DFT results

When YLuFe2In4 [Amm2] is calculated with MACE-MPA-0 (machine-learned potential), the energy of formation is -0.13 eV/atom.

We ran DFT (PBEsol) on ZrCu2Ga [P63/mmc] and found that its volume is 14.9 Å³/atom.

We ran HSE06 hybrid DFT on Mg2Al3GaO8 [R-3m] and found that its calculated band gap is 6.36 eV.

We ran rVV10 on C28H15N5 [P-1] and found that its density of states within about 0.4 eV of the Fermi level is 0.103 states/eV per atom.

When Cs2YScSe4 [P-3m1] is calculated with rSCAN (remark: doubtful: it includes the strain energy of another functional's geometry), the energy of formation is -1.91 eV/atom.

We ran rev-vdW-DF2 on Sb4SeO7 [P-1] and found that its density is 5.877 g/cm³, its mean distance to the nearest neighbour is 2.061 Å, its lattice constant a is 6.601 Å, its lattice constant b is 6.677 Å, its lattice constant c is 9.505 Å and its mean distance from the Sb site to its first shell of neighbours is 2.054 Å.

We ran PET-OMat-S (machine-learned potential) on ScPtCuSn [F-43m] and found that its volume is 17.3 Å³/atom.

We ran MACE-MPA-0 (machine-learned potential) on SnAl2C [R-3m] and found that its lowest optical phonon at the zone centre (negative if imaginary) is 40.32 cm⁻¹.

When C4H7I2NS2 [Cc] (at 10 gigapascals) is calculated with PBEsol+D3, the volume is 10.5 Å³/atom. In the lab, C4H7I2NS2 (Cc) at ambient pressure shows a volume of 15.58 Å³/atom (293 K, diffraction).

We ran r2SCAN meta-GGA on Ti4Mn3Ru [Pmmm] (-0.8% (001) biaxial strain) (remark: doubtful) and found that its density of states within about 0.2 eV of the Fermi level is 0.692 states/eV per atom, its spin polarisation near the Fermi level is -68.90 % and its largest spin moment on one atom is 1.526 μB.

We ran BEEF-vdW on Rh7Al [Fm-3m] (-0.75% (001) biaxial strain) and found that its volume is 14.1 Å³/atom.

When Hf2Co3Ni4 [C2/m] (-2.4% (010) biaxial strain) is calculated with DFT (PBEsol), the density of states within about 0.2 eV of the Fermi level is 0.919 states/eV per atom, the spin polarisation near the Fermi level is -21.22 %, the largest spin moment on one atom is 0.895 μB, the energy relative to the unstrained cell is 16.13 meV/atom and the mean in-plane stress, positive in tension is -8.904 GPa.

When Be2Si2P3Sb [C2] is calculated with r2SCAN meta-GGA, the hole mass (harmonic mean over directions) is 0.301 m_e, the shear modulus (Hill average) is 66.52 GPa, the Young's modulus (Hill average) is 159.3 GPa, the Poisson's ratio (Hill average) is 0.197 and the longitudinal speed of sound in a polycrystal is 7.359 km/s.

When BaCaMnZn2As2O2 [I4mm] is calculated with r2SCAN meta-GGA, the density is 5.576 g/cm³, the mean distance to the nearest neighbour is 2.413 Å, the lattice constant a is 4.135 Å, the lattice constant c is 18.98 Å and the mean distance from the Ca site to its 4 nearest neighbours is 2.485 Å.

We ran r2SCAN meta-GGA on CuO [R3m] (+2.4% biaxial strain in the (0001) plane) and found that its strain normal to the (0001) plane is -2.742 %.

We ran HSE06 hybrid DFT on Li3NpO4 [Fmmm] (remark: doubtful) and found that its calculated band gap is 0.00 eV.